Computed values

According to MACE-MPA-0 (machine-learned potential), TiNbAu [P4/nmm, #129] (+0.8% strain applied along the [100] axis) has a volume of 17.5 Å³/atom.
At the r2SCAN level, Sc3RhIn3Si2 [P-62m, #189] shows a volume of 19.3 Å³/atom.
According to r2SCAN, InAl2P2Sb [Cm] has a volume of 24.9 Å³/atom.
At the rev-vdW-DF2 level, TiWS2Te2 [P3m1, #156] shows a volume of 22.7 Å³/atom.
Experimentally, unstrained Mg3BN3 (P63/mmc) has a volume of 12.46 Å³/atom (diffraction). According to HSE06, low-pressure Mg3BN3 (biaxially strained by +1.5% in the (0001) plane) has a volume of 12.7 Å³/atom.
According to PBEsol, In2Ga3Sb5 [Imm2] has a volume of 30.9 Å³/atom.
According to PET-OMAD-S+D3(BJ) (machine-learned potential), BeZn3Te4 [I-42m, #121] has a volume of 25.4 Å³/atom.
At the PBEsol level, ScCu2GaO4 [P-3m1, #164] shows a volume of 11.8 Å³/atom.
According to r2SCAN, BaAuZnIn [R3m] has a volume of 27.8 Å³/atom.
According to r2SCAN, Ni3Si [Pm-3m] (+2% uniaxial strain along [110]) has a volume of 10.5 Å³/atom.
At the r²SCAN-L level, D03 Mg3Y [Fm-3m] shows a volume of 23.8 Å³/atom.
According to PET-MAD-S 1.6 (machine-learned potential), Al4NP2As [Pmm2, #25] (+1% strain applied along the [001] axis) has a volume of 18.0 Å³/atom.
According to HSE06, AgPbBi [C2/m, #12] has a volume of 28.8 Å³/atom.
At the optB88-vdW level, LaIn [Imma, #74] shows a volume of 30.9 Å³/atom.
At the PBEsol level, LiYPtSi [F-43m] shows a volume of 16.3 Å³/atom.
According to r2SCAN, SrCaNCl [R-3m] has a volume of 20.9 Å³/atom.
Experimentally, SrSiN2 (P21/c) has a volume of 13.71 Å³/atom (150 K, diffraction). According to HSE06, SrSiN2 [I-42d, #122] has a volume of 13.1 Å³/atom.
According to r2SCAN, SrAu2GeS2Se2 [C2, #5] has a volume of 26.2 Å³/atom.
According to HSE06, Zn2CuAs [Fm-3m, #225] has a volume of 15.9 Å³/atom.
At the rVV10 level, HfTeSe [C2/m, #12] shows a volume of 28.8 Å³/atom.
According to HSE06+D3(BJ), 1T-HfSe2 [P-3m1] (-0.8% uniaxial strain along [11-20]) has a volume of 23.3 Å³/atom.
According to SOGGA, WZnAl2 [I-4m2, #119] (biaxially strained by +2% in the (001) plane) has a volume of 14.8 Å³/atom.
At the rVV10 level, Cu2Bi2O2SSe [P4mm, #99] (+1.2% strain applied along the [001] axis) shows a volume of 17.6 Å³/atom.
According to HSE06+D3(BJ), ordered CuSn0.5Ge0.5O3 [Pmm2, #25] (remark: not the ground state) has a volume of 11.9 Å³/atom.
At the r2SCAN level, Pb2ZnS3 [C2/m, #12] shows a volume of 24.0 Å³/atom.
According to MS-B86bl, In3AlN3Sb [Cm] has a volume of 18.0 Å³/atom.
According to HSE06, Ta3NbPd8 [C2/m] has a volume of 15.5 Å³/atom.
According to r²SCAN+SOC, AgAl7 [Fm-3m] has a volume of 16.1 Å³/atom.
At the LDA level, ordered Sn0.25Si0.125Ge0.625 [Cm, #8] shows a volume of 24.8 Å³/atom.
At the PBEsol level, Ca4As2HI [R-3m, #166] shows a volume of 25.5 Å³/atom.
At the r2SCAN level, CaPtP [P6_3/mmc, #194] shows a volume of 20.0 Å³/atom.
At the PET-OMat-S (machine-learned potential) level, Mo3Pd [Pm-3n, #223] shows a volume of 15.6 Å³/atom.